Computed values

compound	symmetry	case	measured	method	remark	result
Pb4Ni4O13	F-43m, No. 216	-	-	r2SCAN	-	mass per unit volume 8.90 g/cm3; cohesive energy E_c 4.12 eV per atom; total DOS at the Fermi energy 0.557 per eV per atom
Y3CuTe5	Cmcm	-	-	r2SCAN	-	calculated smallest valence-to-conduction band separation at the same k-point 0.62 eV
C14 Laves phase TiFe2	P63/mmc	-	ordered moment = 1.4 μB (for Fe, the largest, on the 6h site, at 4 K)	r2SCAN	-	site magnetic moment (max.) 2.56 μ_B; magnetization 1.00 T; magnitude of the spin polarisation P at the Fermi energy 11 %
K3Ni4Ta3O17	P3m1, No. 156	-	-	r2SCAN	-	mass per unit volume 6.60 g/cm3; energy above the lowest-energy combination of other phases 89 meV per atom; cohesive energy E_c 5.41 eV per atom
CaIr5Si3	Cmcm, No. 63	-	-	r2SCAN	-	volume 16.4 Å^3/atom
TiAlAs2	Cmc2_1, No. 36	-	-	r2SCAN+rVV10	-	magnetic moment per atom 0.00 μB/atom
MnRu3	Pm-3m, No. 221	double counting: fixed, bands: pbesol, kelvin: 600	-	PBEsol+DMFT at 600 K with a fixed double counting	-	share of the density of states projected onto magnetic ions at the poorer gap edge in dynamical mean-field theory (0 if there is no gap or a wide band sets it) 0.00 %
Co5O4(AsO4)	F-43m, No. 216	-	-	r2SCAN+U	-	site magnetic moment (max.) 2.78 μ_B; magnetization 0.64 T; energy advantage of parallel spin alignment over the best alternative arrangement -111 meV per magnetic atom
BaYScZrO6	R3, No. 146	-	-	r2SCAN	-	ΔH_f -3.66 eV per atom
FeB4	Pnnm, No. 58	-	-	r2SCAN+DMFT at 600 K with a fixed double counting	-	share of the density of states projected onto magnetic ions at the poorer gap edge in dynamical mean-field theory (0 if there is no gap or a wide band sets it) 0.00 %
Mn2Au2O5	P-3m1	-	-	r2SCAN+U	the magnetic order is undecided	magnetic moment per atom 0.17 μB/atom
LaMg2GaO5	Pmc21	-	-	r2SCAN	-	volume 11.0 Å^3/atom
Y3WN5	Pnma	-	-	r2SCAN	-	volume 15.3 Å^3/atom
Y2Co(SO4)2(TeO3)2	P-1	-	-	r2SCAN+U	the magnetic order is undecided	magnetic moment per atom 0.14 μB/atom
T′-phase La2CuO4	-	-	-	HSE06	-	magnetic moment per atom 0.00 μB/atom
CrCoAl2 (1 0 2) surface	P4/mmm, No. 123	-	-	PBEsol	-	surface energy γ 1.90 J/m^2
La2NiSnS6	P2_1/c, No. 14	-	-	r2SCAN+rVV10	-	site magnetic moment (max.) 1.44 μ_B; magnetization 0.00 T; energy advantage of parallel spin alignment over the best alternative arrangement -6 meV per magnetic atom
IrO(NO3)2	Cmcm, No. 63	-	-	r2SCAN+rVV10	-	mass per unit volume 4.71 g/cm3; energy above the lowest-energy combination of other phases 85 meV per atom; cohesive energy E_c 4.07 eV per atom; total DOS at the Fermi energy 0.16 per eV per atom
CaCuO2	Cmcm	-	-	r2SCAN+U	-	magnetic moment per atom 0.00 μB/atom
Co3In3P4	Pm, No. 6	-	-	r2SCAN+rVV10	-	calculated band-gap energy 0.00 eV
Mg2NbN3	Cmme	-	-	r2SCAN	-	magnetic moment per atom 0.00 μB/atom
MnFe11B24	Pm, No. 6	-	-	r2SCAN	-	mass per unit volume 6.03 g/cm3; energy above the lowest-energy combination of other phases 63 meV per atom; cohesive energy E_c 5.77 eV per atom; total DOS at the Fermi energy 0.18 per eV per atom
HfMo2Mn	P3m1, No. 156	-	-	r2SCAN	-	volume 16.7 Å^3/atom
FePt2Cu	I4/mmm, No. 139	-	-	r2SCAN	-	site magnetic moment (max.) 3.44 μ_B; magnetization 0.86 T; magnitude of the spin polarisation P at the Fermi energy 30 %; energy advantage of parallel spin alignment over the best alternative arrangement 109 meV per magnetic atom
TiAgAu2P5	Pmmm, No. 47	-	-	r2SCAN+rVV10	-	volume 18.5 Å^3/atom
Cu2Ni2O5	C2/c, No. 15	-	-	r2SCAN+U	-	mass per unit volume 5.77 g/cm3
Zn3TeSe2O4	P2_1/c, No. 14	-	-	r2SCAN+rVV10	-	exfoliation energy normalised by in-plane area 33.6 meV/Å^2
Ta3Te (0 0 1) surface	C2/m, No. 12	-	-	RPBE	-	ΔE_O (RPBE) -0.91 eV
FeCuC	P-3m1, No. 164	-	-	r2SCAN	-	volume 11.2 Å^3/atom
NiGaTe	R-3m, No. 166	-	-	r2SCAN+rVV10	-	volume 19.2 Å^3/atom
AgCrVO4	Pnma, No. 62	-	-	r2SCAN+U	-	magnetic moment per atom 0.57 μB/atom
Tl4SnS4	C2/m	(100) surface	-	r2SCAN+rVV10	-	surface energy γ 0.30 J/m^2